DFT results

[r2SCAN] InY4S2 (space group P2_1/m), Sn_In defect, 1 out of 4: density of states N(E) averaged over approximately EF ± 0.4 eV = 0.590 states/eV per atom
[PBEsol+DMFT] PtSn2VS7Te (space group Cm): largest lasting magnetic moment of any d shell in the paramagnetic regime = 1.814 Bohr magnetons, highest instantaneous on-site magnetic moment of the d electrons = 2.303 Bohr magnetons, effective mass enhancement = 3.078
[AM05] CdAg2SiS3Te (space group Cm), Br_Te defect, 1 out of 4 (remark: doubtful): total magnetization of the cell = 0.166 Bohr magnetons, maximum local spin moment = 0.032 Bohr magnetons
[PBEsol+DMFT] Bi2Mn2Ba (space group I4/mmm), (100) surface, film thickness 4.5 Å (remark: not the ground state): calculated bandgap energy = 0.0 eV
[PET-OMAD-S (machine-learned potential)] Nb2Ti3C2N3 (space group I4/mmm): bulk modulus B = 269 GPa
[vdW-DF] NbRhNi4 (space group F-43m), Ta substituting for Nb, 1 in 4: density of states N(E) averaged over approximately EF ± 0.4 eV = 1.176 states/eV per atom
[r²SCAN+rVV10] PbCsAs (space group R3m): mean atomic volume = 37 A^3/atom
[r2SCAN] Hf6GeAs2 (space group P31m): density of states N(E) averaged over approximately EF ± 0.4 eV = 0.393 states/eV per atom
[LDA] Bi3SnAsS7 (space group Cm) (remark: doubtful: it includes the strain energy of another functional's geometry): mixing enthalpy with respect to Cm SnBi4S7 and Cm SnAs4S7 = 2.508 meV/atom
[PBEsol+SOC] Co3Sc2Si (space group P6_3/mmc), (10-10) surface, film thickness 4.3 Å: surface energy = 2.2 J m-2
[optB88-vdW] Ca4HfNb3N8 (space group R-3m): density of states N(E) averaged over approximately EF ± 0.4 eV = 0.311 states/eV per atom
[LDA] Y2GeAs (space group Cmcm), (001) surface, 7.9 Å film (remark: doubtful: it includes the strain energy of another functional's geometry): surface energy = 1.4 J m-2
[PBEsol] CdCs2GeSO3 (space group P1): formation energy = -1.4 eV atom⁻¹
[LDA] Zr3As2 (space group Pnma), (100) surface, 10.5 Å film: WF = 4.1 eV
[DSH] triclinic CaGe2O5, Si_O defect (site 1 of 5), 1 out of 20: calculated maximum bandgap in the neighbourhood of the Fermi energy = 3.770 eV, calculated energy separation between the highest filled and lowest empty states = 3.770 eV
[LDA] Ga2YSb (space group P4/mmm): density of states N(E) averaged over approximately EF ± 0.4 eV = 0.375 states/eV per atom
[HSEsol] CuNiSc (space group Cmcm), (100) surface, film thickness 3.9 Å: calculated bandgap energy = 0.0 eV
[OFR2] In4ScN5 (space group Cm): calculated maximum bandgap in the neighbourhood of the Fermi energy = 0.497 eV, calculated energy separation between the highest filled and lowest empty states = 0.497 eV
[HSE06] Ta3Zr2Si4 (space group P2_1/c), (010) surface, film thickness 6.8 Å: WF = 3.6 eV
[PBEsol] MgBa5 (space group C2/m), (100) surface, film thickness 20.5 Å: density of states N(E) averaged over approximately EF ± 0.2 eV = 1.562 states/eV per atom
[r2SCAN] Heusler alloy Ru2TiGe, (110) surface, film thickness 8.5 Å: surface energy = 2.4 J m-2
[r²SCAN+D3(BJ)] Nb5Se2 (space group I4/mmm): calculated bandgap energy = 0.0 eV
[LDA] Sr2IrPt3Al4 (space group C222), Ag substituting for Pt (4-fold site), 1 in 9: density of states N(E) averaged over approximately EF ± 0.4 eV = 0.507 states/eV per atom
[rVV10] W2SeTe3 (space group P-3m1), H_i× defect, supercell size: 48 atoms: calculated energy separation between the highest filled and lowest empty states = 0.000 eV
[HISS] WCo6Mn6Ge5 (space group P-62m), mid pair (remark: doubtful: it includes the strain energy of another functional's geometry): energy of the pair relative to the two isolated defects = 0.515 eV
[r²SCAN+SOC] IrTi3 (space group Fm-3m), (110) surface, film thickness 8.8 Å: calculated bandgap energy = 0.0 eV; vs lab value: bulk IrTi3 (Pm-3n): band gap 0 eV (a metal, no gap)
[PBEsol+DMFT] CoFe2 (space group P-6m2), Ni_Co defect, Ni doping level: 25%: largest lasting magnetic moment of any d shell in the paramagnetic regime = 1.282 Bohr magnetons, highest instantaneous on-site magnetic moment of the d electrons = 2.167 Bohr magnetons
[r2SCAN] NiAs-type AlP, As_Al defect, 1 out of 18: density of states N(E) averaged over approximately EF ± 0.4 eV = 0.139 states/eV per atom
[HISS] Al2Mg2S2Se3 (space group P-3m1), atomically thin sheet, 1-layer-thick film: calculated bandgap energy = 2.9 eV
[PET-OMat-S (machine-learned potential)] CuCo7Ta3Ti (space group P3m1), Co_Ta× defect (next to 12 Co, 3 Ta and 1 Ti), pure-element reservoirs, 36-atom supercell: E_f = 0.5 eV
[r²SCAN+D3(BJ)-ATM+SOC] SnOsNbLi (space group F-43m), (110) surface, film thickness 11.1 Å: WF = 3.9 eV
[HSE06] Al13Ge2P10Sb5 (space group C2), far pair (remark: doubtful: it includes the strain energy of another functional's geometry): energy of the pair relative to the two isolated defects = -0.235 eV